Simulation summary

Within HSE06, Al2SnS4 [I422] is found to have a calculated least direct gap of 2.68 eV.
tetragonal BaMgBiCl [P4/nmm] was studied in HSE06, where its calculated least direct gap equals 1.59 eV.
Within HSE06, trigonal MoBTe3 [P-3m1] is found to have a calculated least direct gap of 1.42 eV.
In2SeS [P4/nmm] was studied in HSE06, where its calculated least direct gap equals 1.57 eV.
Within HSE06+D3, Te3SeO8 [P21] is found to have a calculated least direct gap of 4.38 eV and a density of 5.76 g/cm³.
triclinic Na2Nb4O11 [P1] was studied in r²SCAN, where its calculated least direct gap equals 2.51 eV. As measured, Na2Nb4O11 (C2/c) has a band gap of 3.6 eV (powder).
Within HSE06, hexagonal CsCuTe [P63/mmc] is found to have a calculated least direct gap of 1.56 eV.
SrSiTeO6 [P312] was studied in HSE06, where its calculated least direct gap equals 5.61 eV.
Within HSE06, orthorhombic strontium fluoride iodide (SrIF) [Pnma] is found to have a calculated least direct gap of 5.18 eV.
Within HSE06, cubic Ca3AsCl3 [I4132] is found to have a calculated least direct gap of 2.81 eV.
monoclinic LiAl(CN2)2 [C2/m] was studied in HSE06, where its calculated least direct gap equals 4.95 eV.
Within HSE06, monoclinic RbBeAs [C2/m] is found to have a calculated least direct gap of 2.14 eV, a density of 3.51 g/cm³ and an energy above competing phases of -104 meV/atom.
tetragonal RbLi2AcF6 [P4/mmm] was studied in HSE06, where its calculated least direct gap equals 8.78 eV.
orthorhombic NaAg3Te4 [Pnma] was studied in HSE06, where its calculated least direct gap equals 1.07 eV.
Within HSE06, LaSeCl [Pnma] is found to have a calculated least direct gap of 3.60 eV.
monoclinic lithium trifluoroberyllate (LiBeF3) [C2/c] was studied in HSE06, where its calculated least direct gap equals 10.89 eV.